Calculated properties

* RhNi₃ intermetallic [Pm-3m, #221]: PET-OMat-S (machine-learned potential) longitudinal speed of sound in a polycrystal 5.687 km/s, transverse speed of sound in a polycrystal 3.034 km/s, elastic Debye temperature 444.0 K
* HfCoAs [Pnma], (001) surface, 10.7 Å film: HSE06 (remark: doubtful: it includes the strain energy of another functional's geometry) surface energy 2.54 J/m²
* MgTl2SiSe4 [I-42m], (100) surface, 7.9 Å film: PBEsol ionization potential 5.78 eV
* Fe₂Ir intermetallic [Cmcm, #63], (001) surface plane, t_film = 10.1 Å: r2SCAN (remark: not the ground state; doubtful) work function 4.97 eV
* Mg₂ZnSnSe₄ (magnesium zinc tin selenide) [I-42m, #121]: HSE06 calculated band gap 1.49 eV
* MgPb₂SnSe₄ (magnesium lead tin selenide) [P-1, #2], neutral lead vacancy, simulation box of 32 atoms: PBEsol calculated gap between filled and empty levels 0.000 eV
* HfZr₂TiN₄ (hafnium zirconium titanium nitride) [P4mm, #99], (110) surface plane, t_film = 9.0 Å: PBEsol work function 2.29 eV
* SiBiTe₃ [P-31m, #162]: HSEsol calculated smallest direct gap 1.302 eV [lab value: SiBiTe3 (R-3): band gap = 0.25 eV (infrared absorption edge)]